Simulation summary

Within WC, Cd_Al in 3R-AlCuO2 (1 of 7 replaced) (remark: doubtful: it includes the strain energy of another functional's geometry) is found to have an energy of substitution of 6.58 eV.
the LaSr (11-20) surface (P-6m2, no. 187) (7.7 Å thick) was studied in optB88-vdW (remark: doubtful: it includes the strain energy of another functional's geometry), where its surface energy equals 0.85 J/m².
Within MACE-MPA-0 (machine-learned potential), the MnNaSb (100) surface (P4/nmm, no. 129) (4.3 Å thick) (remark: not the ground state) is found to have a surface energy of 0.55 J/m².
Within r²SCAN+D3(BJ), Hg2SO4 (P2/c, no. 13) is found to have a unit-cell edge length a of 6.336 Å, a b lattice parameter of 4.394 Å and a c of 8.363 Å. In the lab, it shows a = 6.277, b = 4.429, c = 8.36 Å (single crystal, 295 K, single-crystal X-ray diffraction, on the paper's own axes).
Within PBE, the (110) surface of ZnTe (F-43m) (6.5 Å film) is found to have an EA of 3.56 eV. Experimentally, ZnTe (F-43m) has an electron affinity of 3.5 eV (approximate value).
P substituting for Si (site 3 of 3) in GeSi3 (Pmma) (1 in 24) was studied in TPSS (remark: doubtful: it includes the strain energy of another functional's geometry), where its energy of substitution equals 0.29 eV.
Within r2SCAN, a 2D form of Pt3CrSe8 (remark: not the ground state; doubtful) is found to have an average DOS within approximately ±0.4 eV of the Fermi level of 0.385 states/eV per atom and a spin polarization around the Fermi energy of 33.12 %.
the SiO2 (010) surface (Pna21, no. 33) (7.1 Å thick) was studied in PET-MAD-S 1.6 (machine-learned potential), where its surface energy equals 2.13 J/m². As measured, SiO2 (amorphous) has a mean surface energy of 0.259 J/m² (296 K, surface in air, HF solution calorimetry).
Te_Sb (next to 3 Al and 1 In) in Al2GaInSb4 (Cm, no. 8) (Te doping level: 6.25%) was studied in PBEsol, where its theoretical widest DOS gap near the Fermi level EF equals 0.323 eV and its theoretical highest occupied to lowest unoccupied eigenvalue gap equals 0.000 eV.
Within r2SCAN, the Ru2NbTi (110) surface (Fm-3m, no. 225) (4.4 Å thick) is found to have a mean nearest-neighbour (NN) spacing of 2.550 Å, a film thickness t from the outermost nuclear positions of 2.189 Å and a minimum atomic pair distance r_min of 2.546 Å.
Within PBEsol, the (110) surface of rock-salt LiCl (Fm-3m) (12.6 Å film) is found to have an ionization potential of 6.66 eV.
V_As[0] (next to 4 Al) in Al2Ga2As3Sb (R3m, no. 160) (32-atom host supercell, chemical potentials taken from the elemental phases) was studied in LDA (remark: doubtful: it includes the strain energy of another functional's geometry), where its defect formation enthalpy ΔHf equals 3.85 eV.